First-principles data

* L11 NiCu, -1.6% uniaxial strain along [1-100]: rev-vdW-DF2 mean Fermi velocity 3.760 10⁵ m/s
* L12 PdCu$_3$, started as P4/mmm (form 2): DFT-PBEsol (remark: doubtful) mean Fermi velocity 6.145 10⁵ m/s
* InSbPAs (space group #25), +1.5% biaxial strain in the (010) plane: DFT-PBE (remark: doubtful) mean Fermi velocity 6.207 10⁵ m/s
* α-MnTe (space group P63/mmc), -3% biaxial strain in the (0001) plane: PBE+rVV10L mean Fermi velocity 3.427 10⁵ m/s, largest spin moment on one atom 3.868 μB [experiment: unstrained MnTe (hexagonal NiAs type, P63/mmc): ordered moment = 4.8 μB (for Mn, neutron diffraction)]
* intermetallic TiIrCoAl (space group #99): DFT-PBEsol (remark: doubtful) mean Fermi velocity 2.432 10⁵ m/s, Drude plasma energy (along c) 1.784 eV, resistivity times mean free path, ρλ (along c) 48.23 10⁻¹⁶ Ω m²
* ZrNbN2 (space group P4/mmm): DFT-PBEsol (remark: doubtful) mean Fermi velocity 8.528 10⁵ m/s
* SnAsGe$_2$ (space group #25), at 4 GPa: DFT-PBEsol mean Fermi velocity 9.728 10⁵ m/s
* intermetallic MgHfZr$_2$ (space group #25), at 6 GPa: DFT-PBEsol (remark: doubtful) mean Fermi velocity 2.180 10⁵ m/s
* CoNiGeSi (space group #99): DFT-PBEsol mean Fermi velocity 3.526 10⁵ m/s
* intermetallic Mn$_2$PtPd (space group #47): DFT-PBE (remark: not the ground state; doubtful) mean Fermi velocity 5.721 10⁵ m/s
* Pb$_2$CGe (space group #160), +5.4% shear strain between [0001] and [1-100]: PBE+D3 (remark: doubtful) mean Fermi velocity 7.917 10⁵ m/s
* LaBi3 (space group Pm-3m): DFT (LDA) (remark: doubtful) mean Fermi velocity 7.732 10⁵ m/s